First-principles data

Sc2BC2 (I4/mmm); r²SCAN; lattice constant a 3.333 Å; lattice constant c 10.658 Å; vs experiment: a = 3.326, c = 10.674 Å (diffraction)
amorphous InGaZnO₄ cooled from the melt at 270 K/ps, O atom (bonded to 3 In; 3.28 Å from the defect) at an O vacancy holding one H (charge +1; as H on metal; the missing O was bonded to 2 In and 1 Ga; nearest metals Ga at 1.9 Å, In at 2.1 Å, In at 2.5 Å, Ga at 3.5 Å and In at 3.5 Å); r²SCAN (remark: not checked against measurements; a learned potential made the glass; without the cell's charged background, about 0.2 eV higher per unit of positive charge; with the core hole its sign may differ); initial-state O 1s binding-energy shift (relative to its element's mean in the defect-free film) -0.32 eV; initial-state O 1s binding-energy shift (relative to the same atom without the defect) 0.27 eV